Crystal  Symmetry  Case  Theory  Result  experimental value
orthorhombic In1 La1 Se5 Sr1 Zn1  Cmc2₁  -  r2SCAN+rVV10  shear elastic modulus 27 GPa; tensile modulus 71 GPa  -
TlTbS2  R-3m  -  r2SCAN+rVV10  average volume per atom 25.9 Å3/atom  -
orthorhombic Ba1 Ni1 S2  I2₁2₁2₁  -  DFT-HSE06  average volume per atom 23.9 Å3/atom  Ba1 Ni1 S2 (P4/nmm): volume 21.82 Å³/atom (diffraction)
KNi2F5  C2/m  -  r2SCAN+rVV10  net spin moment 0.00 μ_B/atom  -
rhombohedral Cd1 F3 Tl1  R3̄c  -  DFT-HSE06  net spin moment 0.00 μ_B/atom  -
CoCr4O10  P42/mnm  -  r2SCAN+U  calculated band gap 0.00 eV  -
bilayer Ruddlesden-Popper Sr₃Mo₂O₇  -  -  DFT-PBE  average volume per atom 13.7 Å3/atom  -
orthorhombic Ba2 Cu2 Se4 Zn1  Fddd  -  DFT-HSE06  calculated min. direct gap 1.59 eV  -
K2CdSnS4  I-42m  -  HSEsol  net spin moment 0.00 μ_B/atom  -
tetragonal As1 Fe1 Ti1  I4/mmm  double counting: fixed, kelvin: 600  PBEsol+DMFT at 600 K with a fixed double counting, paramagnetic  DMFT gap in the paramagnetic phase 0.0 eV; maximum persistent local magnetic moment along one axis in the paramagnetic state (DMFT) 1.8 Bohr magnetons; largest DMFT instantaneous local moment m_inst along the spin quantisation axis 2.27 Bohr magnetons  -
cubic Ir2 Li1 Th1  Fm3̄m  treated as non-magnetic  DFT-r2SCAN  density 14.07 g/cm^3; cohesive energy (E_coh) 5.91 eV atom⁻¹; total density of states (TDOS) at E_F 0.418 per eV per atom  -
LiFeNiGe  F-43m  -  DFT-r2SCAN  ΔE_f -0.14 eV atom⁻¹  -